{"formula": "HfCo₈", "sg": "I4/mmm", "case": "spin polarization neglected", "xc": "TM", "DOS near E_F (about ±0.4 eV) [states/eV per atom]": 2.020}
{"formula": "InGaAs2", "sg": "Imma", "xc": "DFT-PBEsol", "DOS near E_F (about ±0.4 eV) [states/eV per atom]": 0.537, "ΔE relative to the P4/mmm configuration [meV atom⁻¹]": -15.61}
{"formula": "Sn5PbSe8", "sg": "C2/m", "xc": "DFT-r2SCAN", "DOS near E_F (about ±0.4 eV) [states/eV per atom]": 0.444}
{"formula": "Ca₂CoNi₃", "sg": "C2/m", "case": "under uniaxial strain of +2.4% in the [010] direction", "xc": "DFT-PBEsol", "DOS near E_F (about ±0.4 eV) [states/eV per atom]": 1.051, "maximum spin magnetic moment on a single atom [μ_B]": 1.052, "strain energy E_s [meV atom⁻¹]": 3.134, "applied uniaxial stress (σ > 0 for tension) [GPa]": 2.852}
{"formula": "Nb₂ZrGeO₈", "sg": "I4̄2m", "xc": "DFT-PBEsol", "DOS near E_F (about ±0.4 eV) [states/eV per atom]": 0.476}
{"formula": "spinel GeFe₂O₄", "xc": "DFT-PBEsol", "DOS near E_F (about ±0.4 eV) [states/eV per atom]": 0.461, "DOS spin polarization near E_F [%]": -98.94, "maximum spin magnetic moment on a single atom [μ_B]": 3.560, "experiment": "ordered moment 4.05 μB (for Fe, the largest amplitude of a modulated moment, at 1.8 K, by neutron diffraction, on a powder)"}
{"formula": "ZrIr2SiGe", "sg": "I4mm", "xc": "SOGGA11", "DOS near E_F (about ±0.4 eV) [states/eV per atom]": 0.374}
{"formula": "Co₈InGaAl₆", "sg": "Fmmm", "xc": "DFT-r2SCAN", "DOS near E_F (about ±0.4 eV) [states/eV per atom]": 0.520}